Calculated properties

[r2SCAN meta-GGA] Li2TcO3 in C2/m: largest atomic moment = 1.19 μB, magnetisation = 0.00 T, lead of parallel spins over the best other order = -310 meV per magnetic atom
[r2SCAN meta-GGA] lead molybdenum sulfide Chevrel phase (remark: the magnetic order is undecided): largest atomic moment = 0.14 μB, magnetisation = 0.06 T, size of the spin polarisation at Fermi level = 11 %, lead of parallel spins over the best other order = 2 meV per magnetic atom
[r2SCAN+rVV10] tetragonal AlCuMn2 in P4/nmm: largest atomic moment = 3.69 μB, magnetisation = 0.15 T, size of the spin polarisation at Fermi level = 37 %, lead of parallel spins over the best other order = -89 meV per magnetic atom
[r2SCAN meta-GGA] orthorhombic O6SrUV2 in Pmn2_1: largest atomic moment = 1.69 μB, magnetisation = 0.00 T, lead of parallel spins over the best other order = -8 meV per magnetic atom
[r2SCAN meta-GGA] monoclinic Gd2LuPt2 in C2/m (remark: the magnetic order is undecided): largest atomic moment = 7.25 μB, magnetisation = 0.00 T, size of the spin polarisation at Fermi level = 0.0 %, lead of parallel spins over the best other order = -1 meV per magnetic atom
[r2SCAN meta-GGA] PrNiTeO6 in P21/c (remark: 4f moments left out; the magnetic order is undecided): largest atomic moment = 0.84 μB, magnetisation = 0.00 T, lead of parallel spins over the best other order = -1 meV per magnetic atom
[r2SCAN+rVV10] cubic Br6Cs2MoNa in Fm-3m (remark: the magnetic order is undecided): largest atomic moment = 2.18 μB, magnetisation = 0.00 T, lead of parallel spins over the best other order = -5 meV per magnetic atom
[r2SCAN+rVV10] trigonal Cu3Ge2Mn in P-3m1: largest atomic moment = 3.67 μB, magnetisation = 0.00 T, size of the spin polarisation at Fermi level = 0.0 %, lead of parallel spins over the best other order = -44.4 meV per magnetic atom
[r2SCAN+U] monoclinic Co2Cs3O5 in P2_1: largest atomic moment = 2.87 μB, magnetisation = 0.00 T, lead of parallel spins over the best other order = -241 meV per magnetic atom
[r2SCAN meta-GGA] Cs3NiO2(O2)2 in P-1: largest atomic moment = 0.65 μB, magnetisation = 0.15 T, lead of parallel spins over the best other order = 1 meV per magnetic atom
[DFT (PBE)] L12 CrPt3: largest atomic moment = 2.74 μB, magnetisation = 0.52 T, size of the spin polarisation at Fermi level = 57 %, lead of parallel spins over the best other order = 27 meV per magnetic atom; vs measured: ordered moment 2.22 μB (for Cr, 300 K, ordered alloy), net moment 0.63 μB/atom (from the magnetisation, on an annealed alloy)
[r2SCAN+U] monoclinic vanadium(IV) oxide sulfate (VO(SO4)) in Cc: largest atomic moment = 0.74 μB, magnetisation = 0.00 T, lead of parallel spins over the best other order = -2.6 meV per magnetic atom